First-principles data

Crystal	Symmetry	Case	Functional	Remark	Result	experiment
Sr2RuTiO6	I4/m	-	MACE-MPA-0 (machine-learned potential)	-	lowest optical phonon at the zone centre (negative if imaginary) 15.31 cm⁻¹	-
ordered Cd0.5Hg0.5Se	P3m1, #156	uniaxial [1-100] strain of +2.4%	DFT-PBE	-	theoretical band gap 0.00 eV	-
Fe2SbCl	-	free-standing 2D crystal	vdW-DF-cx	-	net magnetic moment 1.23 μB per atom	-
Pb3Sn3Si2	Pmm2, #25	under 1 GPa pressure	DFT-PBE	-	theoretical band gap 0.00 eV	-
molybdenum monocarbide	P6_3/mmc, #194	-	SCAN	-	density of states within about 0.4 eV of the Fermi level 0.351 states/eV per atom	-
Cd2SSe	R3m	+3% biaxial strain in the (0001) plane	PET-OMAD-S (machine-learned potential)	-	energy relative to the unstrained cell 12.93 meV/atom; mean in-plane stress, positive in tension 2.606 GPa	-
TaNb4C5	R-3m	+3% biaxial strain in the (0001) plane	DFT-PBE	doubtful: the k-mesh, or the interpolation on it, may be too coarse	density of states within about 0.2 eV of the Fermi level 0.414 states/eV per atom	-
ordered Si0.5Ge0.5	R-3m, #166	-	DFT-PBEsol	without LO-TO splitting	highest zone-center phonon frequency 481 cm⁻¹	Si0.5Ge0.5 (diamond-type random alloy, Fd-3m): highest zone-centre phonon 490 cm⁻¹ (film, 300 K, Raman scattering)